DFT results

Within HSE06, strontium zinc oxide (SrZnO$_{2}$) (space group Pnma, No. 62) (at p = 8 GPa) is found to have a calculated minimum direct energy gap of 4.066 eV. As measured, SrZnO2 (Pnma) has a band gap of 3.95 eV (nanostructure, optical absorption edge). Within r²SCAN, pyrite-type SiN$_{2}$ (uniaxial [110] strain of +1.5%) is found to have a calculated minimum direct energy gap of 6.153 eV. Within HSE06, ZrTiO4 (space group Pc) (on the lattice of HfZrO4) is found to have a calculated minimum direct energy gap of 4.430 eV. In experiments on unstrained ZrTiO4 (alloy, Pbcn), the band gap is 3.65 eV (diffuse reflectance at room temperature). AgCaAsO$_{4}$ (space group Cmcm, No. 63) was studied in r2SCAN+D3(BJ), where its calculated minimum direct energy gap equals 2.795 eV. Within LDA, AlZnSbTe (space group R3m, No. 160) is found to have a calculated minimum direct energy gap of 0.956 eV. InAlB2P4 (space group Pmm2) (at 7.5 GPa) was studied in r2SCANh, where its calculated minimum direct energy gap equals 1.058 eV. ordered Cs$_{0.5}$Rb$_{0.5}$In$_{0.5}$Ga$_{0.5}$O$_{2}$ (space group I$\bar{4}$, No. 82) (at p = 6 GPa) was studied in HSE06, where its calculated minimum direct energy gap equals 4.199 eV. CuPt-type GaAs$_{0.5}$Sb$_{0.5}$ ((0001) biaxial strain, ε = +3%) was studied in MS2 (remark: doubtful: the gap is so narrow that the bands may be crossed or inverted), where its calculated minimum direct energy gap equals 0.049 eV. In experiments on unstrained GaAs0.5Sb0.5 (alloy, F-43m), the band gap is 0.81 eV. KNO3 (space group R3m) was studied in PBE0@PBE, where its calculated minimum direct energy gap equals 5.968 eV. Within HSE06, PbSi$_{3}$CGe$_{3}$ (space group Pmm2, No. 25) ((100) biaxial strain, ε = +1.2%) (remark: doubtful) is found to have a calculated minimum direct energy gap of 0.508 eV. Within HSE06, RbTe (space group Pbam, No. 55) is found to have a calculated minimum direct energy gap of 1.726 eV. ZnIn$_{2}$GeN$_{4}$ (space group Pm, No. 6) was studied in HISS, where its calculated minimum direct energy gap equals 1.857 eV. YLa$_{3}$O$_{8}$ (space group Cm, No. 8) (at the lattice parameters of YLu$_{3}$O$_{8}$) was studied in PBEsol, where its calculated minimum direct energy gap equals 3.737 eV. TlCaSeCl (space group R3m, No. 160) was studied in HSE06, where its calculated minimum direct energy gap equals 3.437 eV. Within HSE06@PBE, RbYO2 (space group R-3m) is found to have a calculated minimum direct energy gap of 5.495 eV. Within HSEsol, Ca$_{2}$BaS$_{3}$ (space group Immm, No. 71) is found to have a calculated minimum direct energy gap of 2.878 eV.